Computed values

At the DFT-HSE06 level, orthorhombic Cu4S4Sn shows a calculated minimum direct energy gap of 0.58 eV, a calculated E_g^SOC of 0.58 eV and a calculated lowest direct bandgap including spin-orbit interaction of 0.58 eV. When it is measured, the band gap is 0.92 eV (orthorhombic room-temperature phase, powder, 300 K, diffuse reflectance spectroscopy) and the band gap is 0.92 eV. At the r2SCAN+U+rVV10 level, monoclinic Ga2I8V (C2/m, monoclinic) shows a calculated minimum direct energy gap of 1.81 eV and a calculated E_g^SOC of 1.75 eV. According to DFT-HSE06, cubic PbTe2 (Pa-3, cubic) has a calculated minimum direct energy gap of 1.10 eV and a calculated E_g^SOC of 0.00 eV. At the DFT-HSE06 level, trigonal AgCoH6Na2 (P-3m1, trigonal) shows a calculated minimum direct energy gap of 3.05 eV and a calculated E_g^SOC of 2.77 eV. At the DFT-HSE06 level, BaCuH3 (Cmc21) shows a calculated minimum direct energy gap of 2.44 eV and a calculated E_g^SOC of 2.44 eV. According to r2SCAN+rVV10, SrI2·6H2O (P321) has a calculated minimum direct energy gap of 3.82 eV and a calculated E_g^SOC of 3.71 eV. At the r2SCAN+rVV10 level, trigonal Br4Cl3STa3 (P3m1, trigonal) shows a calculated minimum direct energy gap of 1.10 eV and a calculated E_g^SOC of 1.11 eV. According to r2SCAN+rVV10, BaZnSiS4 (Fdd2) has a calculated minimum direct energy gap of 3.48 eV. According to DFT-HSE06, tetragonal CeClN (P4/nmm, tetragonal) has a calculated minimum direct energy gap of 2.59 eV, a calculated E_g^SOC of 2.42 eV and a calculated lowest direct bandgap including spin-orbit interaction of 2.53 eV. At the DFT-HSE06 level, Rb2Ag2SrBr6 (C2/m) shows a calculated minimum direct energy gap of 3.93 eV and a calculated E_g^SOC of 3.77 eV. At the r2SCAN+rVV10 level, CaYAgTe3 (Cmcm) shows a calculated minimum direct energy gap of 1.23 eV and a calculated E_g^SOC of 0.79 eV. According to r2SCAN+U, tetragonal Ag4F6Ni (P4/mnc, tetragonal) has a calculated minimum direct energy gap of 1.18 eV. At the r2SCAN+rVV10 level, tetragonal GeSe5Sr4 (I4, tetragonal) shows a calculated minimum direct energy gap of 2.83 eV. At the DFT-HSE06 level, Ba6AsP3 (R3) shows a calculated minimum direct energy gap of 1.53 eV and a calculated E_g^SOC of 1.42 eV. According to DFT-r2SCAN, monoclinic Au2O4Y (C2/c, monoclinic) has a calculated minimum direct energy gap of 0.81 eV and a calculated E_g^SOC of 0.69 eV. At the DFT-HSE06 level, orthorhombic As2Cs2GaLi (Ibam, orthorhombic) shows a calculated minimum direct energy gap of 1.85 eV and a calculated E_g^SOC of 1.74 eV. At the DFT-HSE06 level, monoclinic BeCl3Tl (C2/m, monoclinic) shows a calculated minimum direct energy gap of 4.93 eV, a calculated E_g^SOC of 4.59 eV and a calculated lowest direct bandgap including spin-orbit interaction of 4.59 eV. According to r2SCAN+rVV10, SrPo (Fm-3m) has a calculated minimum direct energy gap of 2.34 eV and a calculated E_g^SOC of 1.15 eV. According to DFT-HSE06, InGaF4 (C2/c) has a calculated minimum direct energy gap of 3.89 eV and a calculated E_g^SOC of 3.52 eV. According to DFT-HSE06, orthorhombic CdSb (Pbca, orthorhombic) has a calculated minimum direct energy gap of 0.81 eV, a calculated E_g^SOC of 0.50 eV and a calculated lowest direct bandgap including spin-orbit interaction of 0.78 eV. As measured, it has a band gap of 0.46 eV (298 K). At the DFT-HSE06 level, trigonal ILaPt (P-3m1, trigonal) shows a calculated minimum direct energy gap of 1.51 eV, a calculated E_g^SOC of 1.25 eV and a calculated lowest direct bandgap including spin-orbit interaction of 1.42 eV. At the DFT-HSE06 level, C10H15N3O5 (P21) shows a calculated minimum direct energy gap of 4.89 eV and a calculated E_g^SOC of 4.73 eV. According to DFT-HSE06, monoclinic Mo3O12Rb2Zr (C2/c, monoclinic) has a calculated minimum direct energy gap of 5.07 eV and a calculated E_g^SOC of 5.06 eV. According to DFT-HSE06, Mn2Si4O11 (P-1) has a calculated minimum direct energy gap of 3.91 eV. At the DFT-HSE06 level, triclinic C9H11N3O3S2 (P-1, triclinic) shows a calculated minimum direct energy gap of 4.21 eV and a calculated E_g^SOC of 4.15 eV. According to DFT-HSE06, trigonal KO3RbSe (P-3m1, trigonal) has a calculated minimum direct energy gap of 5.94 eV and a calculated E_g^SOC of 5.70 eV. At the DFT-HSE06 level, BaCaBiI (R-3m) shows a calculated minimum direct energy gap of 2.43 eV, a calculated E_g^SOC of 1.83 eV and a calculated lowest direct bandgap including spin-orbit interaction of 1.99 eV. At the DFT-HSE06 level, orthorhombic I4K2Sn (Cmmm, orthorhombic) shows a calculated minimum direct energy gap of 3.34 eV, a calculated E_g^SOC of 2.95 eV and a calculated lowest direct bandgap including spin-orbit interaction of 3.17 eV. According to DFT-HSE06, monoclinic V(C4O4)F·2H2O (P21/c, monoclinic) has a calculated minimum direct energy gap of 3.07 eV. According to DFT-HSE06, knorringite (Cr2Mg3O12Si3) has a calculated minimum direct energy gap of 5.59 eV. At the DFT-r2SCAN level, monoclinic F4KOOs (C2/m, monoclinic) shows a calculated minimum direct energy gap of 1.22 eV and a calculated E_g^SOC of 0.95 eV. At the DFT-HSE06 level, monoclinic AcNO (C2/m, monoclinic) shows a calculated minimum direct energy gap of 2.00 eV and a calculated E_g^SOC of 1.96 eV.